Simulation summary

Calculations on rhombohedral Eu₂OTe (R3̄m, rhombohedral) with MACE-MPA-0 (machine-learned potential) (remark: without LO-TO splitting) yield a highest Γ-point phonon frequency of 210 cm-1.

Calculations on trigonal Al₂NP (P3m1, trigonal) (at a pressure of 20 GPa) with PBE+D3(BJ) (remark: without LO-TO splitting) yield a highest Γ-point phonon frequency of 817 cm-1.

Calculations on monoclinic Pd₂Ni₃PtSi₂ (Pm, monoclinic) with SevenNet-l3i5 (machine-learned potential) (remark: without LO-TO splitting) yield a highest Γ-point phonon frequency of 359 cm-1.

Calculations on rhombohedral magnesium tin nitride (MgSnN₂) (R3m, rhombohedral) (constrained to the MgGeN₂ lattice) with PBEsol (remark: without LO-TO splitting) yield a highest Γ-point phonon frequency of 767 cm-1.

With MACE-MPA-0 (machine-learned potential), we obtain for hexagonal LuMg₂ (P6₃/mmc, hexagonal) (remark: without LO-TO splitting) a highest Γ-point phonon frequency of 214 cm-1.

Calculations on orthorhombic LiNaC₂ (Imm2, orthorhombic) (ε_biax = +3% in the (010) plane, all other strains zero) with PBE+D4 (remark: doubtful; without LO-TO splitting) yield a highest Γ-point phonon frequency of 1857 cm-1.

With SevenNet-l3i5 (machine-learned potential), we obtain for orthorhombic Ti₂YKO₆ (Amm2, orthorhombic) (remark: without LO-TO splitting) a highest Γ-point phonon frequency of 750 cm-1.

With PBEsol, we obtain for CuAu-ordered silver indium selenide (P4̄m2, tetragonal) (under biaxial strain of -1.5% in the (110) plane) (remark: without LO-TO splitting) a highest Γ-point phonon frequency of 204 cm-1. As measured, unstrained AgInSe2 (I-42d) has a highest zone-centre phonon of 219 cm⁻¹ (single crystal, polarised far-infrared reflectivity at room temperature).